Calculated properties

When ordered Cd₀.₅Hg₀.₂₅Zn₀.₂₅Se (#44) is calculated with HSE06 hybrid DFT, the density ρ is 6.069 g/cm³, the mean nearest-neighbour distance is 2.568 Å, the a-axis lattice constant is 8.526 Å, the unit cell dimension b is 8.554 Å and the lattice parameter c is 12.11 Å. When BaV5O8 (P4/m) is calculated with GGA-PBEsol, the K_0 is 199 GPa. We ran OFR2 on TiSn₂NbSe₈ (#156) (-3% biaxial strain in (0001), no Poisson relaxation) and found that its DOS near E_F (about ±0.4 eV) is 0.288 states/eV per atom. When Sr2CuAuO4 (C2/m) is calculated with GGA-PBEsol (remark: without LO-TO splitting), the ω_max(Γ) is 621 1/cm. When PdAg (#227) is calculated with vdW-DF3-opt2, the DOS near E_F (about ±0.2 eV) is 0.568 states/eV per atom. When V₃C₂ (#63) is calculated with SevenNet-0 (machine-learned potential), the volume per atom is 9.8 A^3/atom. When C₂₄H₂₂N₂O₄ (#2) is calculated with rVV10 (remark: doubtful: two programs disagree under rVV10), the volume per atom is 9.0 A^3/atom. As measured, it has a volume of 9.49 Å³/atom (293 K, diffraction). When LaRuRhPt₃ (#74) is calculated with GGA-PBEsol (remark: without LO-TO splitting), the ω_max(Γ) is 259 1/cm. We ran r²SCAN+rVV10 on Cs₂CrOBr₅ (#107) and found that its calculated band gap E_g is 0.55 eV. We ran HSE06+D3(BJ) on Sr₃Bi₂Se₆ (#166) (under uniaxial strain of -1.2% in the [1-100] direction) and found that its calculated band gap E_g is 1.30 eV. When Sn₃ZnN₂ (#194) is calculated with r2SCAN meta-GGA, the density ρ is 7.432 g/cm³, the mean nearest-neighbour distance is 2.503 Å, the a-axis lattice constant is 3.253 Å, the lattice parameter c is 21.92 Å and the mean first-shell distance at the Sn site is 2.425 Å. We ran GGA-PBEsol on ordered BiSb₂O₄Br₀.₅Cl₀.₅ (#139) and found that its K_0 is 77 GPa. We ran DFT-LDA on InAl₅P₃Sb₃ (#156) (remark: doubtful: it includes the strain energy of another functional's geometry) and found that its formation enthalpy is -0.24 eV/atom. When HfVS₃Se (#6) is calculated with rVV10, the volume per atom is 21.1 A^3/atom. When MgAuSb (P63/mmc) is calculated with revTPSS (remark: doubtful: it includes the strain energy of another functional's geometry), the formation enthalpy is -0.13 eV/atom. When Zr5Au3 (P4/mmm) is calculated with HSE06 hybrid DFT, the formation enthalpy is -0.44 eV/atom. When AuAlF₅ (#85) is calculated with PET-MAD-S 1.6 (machine-learned potential) (remark: doubtful: it includes the strain energy of another functional's geometry), the formation enthalpy is -2.42 eV/atom. We ran PET-OMat-S (machine-learned potential) on FeRh₂Al (#123) and found that its min. optical phonon freq. at Γ (imag. as negative) is 137.3 1/cm. When Er₂Zr₂O₇ (#12) is calculated with GGA-PBEsol, the density ρ is 5.951 g/cm³, the mean nearest-neighbour distance is 2.021 Å, the a-axis lattice constant is 6.897 Å, the unit cell dimension b is 9.339 Å, the lattice parameter c is 5.525 Å and the conventional unit cell angle β is 99.53 deg. Experimentally, Er2Zr2O7 (fluorite, Fm-3m) has a density of 7.471 g/cm³ (theoretical full density). We ran r2SCAN meta-GGA on Mn5Pt (Cmmm) and found that its formation enthalpy is -0.30 eV/atom. We ran PBEsol+SOC on MnAu₂Ag₆ (#2) (under uniaxial strain of -2% in the [100] direction) and found that its magnetic moment per atom is 0.46 μB per atom. We ran RPA@r²SCAN on Au₃Cu (#139) and found that its formation enthalpy is -0.04 eV/atom. In the lab, Au3Cu (phase not stated) shows a formation enthalpy of -16.1 kJ/mol (298 K). We ran N12 on CuPbF6 (P3) and found that its calculated band gap E_g is 0.00 eV. We ran GGA-PBEsol on PbSn2S3 (P-3m1) and found that its volume per atom is 24.2 A^3/atom.